Computed values

| Crystal | Space group | Case | Functional | Remark | Result | experiment |
|---|---|---|---|---|---|---|
| La$_3$LuLi$_4$O$_4$ | No. 107 | - | r2SCAN meta-GGA | - | density 3.973 g/cm³; mean distance to the closest neighbouring atom 2.504 Å; a 5.745 Å; c-axis lattice parameter 17.31 Å; Li-site bond length averaged over the 5 nearest neighbours 3.132 Å | - |
| HgZn3SeS3 | Pmm2 | - | Stillinger-Weber (force field) | - | Debye temperature from elastic wave velocities 268.2 K | - |
| W$_3$S$_8$O | No. 65 | pressure: 6 GPa | GGA-PBEsol | - | cell volume per atom 24.4 Å³ per atom | - |
| CsBiS$_2$ | No. 166 | - | r2SCAN meta-GGA | - | CBM effective mass 0.26 mₑ | - |
| ZrSi$_2$Ge$_3$ | No. 156 | - | PET-OMAD-S (machine-learned potential) | - | min. optical phonon freq. at Γ (imag. as negative) -35.70 cm-1 | - |
| In$_3$GaAl$_2$N$_6$ | No. 156 | -1.2% (0001) biaxial strain | HSE06 hybrid DFT | - | out-of-plane strain ε$_⊥$ for the (0001) orientation 0.700 % | - |
| Ba2Cd2Au4LiZn | C222 | - | GGA-PBEsol | - | min. optical phonon freq. at Γ (imag. as negative) 34.11 cm-1 | - |
| LuAgSeTe | No. 166 | - | r2SCAN meta-GGA | - | density 7.707 g/cm³; mean distance to the closest neighbouring atom 2.791 Å; a 4.522 Å; c-axis lattice parameter 35.73 Å; Lu-site bond length averaged over the 7 nearest neighbours 2.999 Å | - |
| wurtzite BP | P63mc | -1.6% uniaxial strain along [11-20] | CAM-B3LYP | - | cell volume per atom 11.4 Å³ per atom | unstrained BP (F-43m): volume = 11.77 Å³/atom (diffraction) |
| LaYV$_2$O$_8$ | No. 119 | - | DFT-LDA | doubtful | orientationally averaged effective hole mass (harmonic average) 1.437 mₑ | - |
| ScOF | No. 216 | - | B1WC | without LO-TO splitting | ω$_{max}$(Γ) 484 cm-1 | - |
| CaO | No. 194 | +1.5% equibiaxial strain in (0001), other strain components zero | r2SCAN+D4 | without LO-TO splitting | ω$_{max}$(Γ) 525 cm-1 | unstrained CaO (Fm-3m): highest zone-centre phonon = 295 cm⁻¹ (infrared dielectric response) |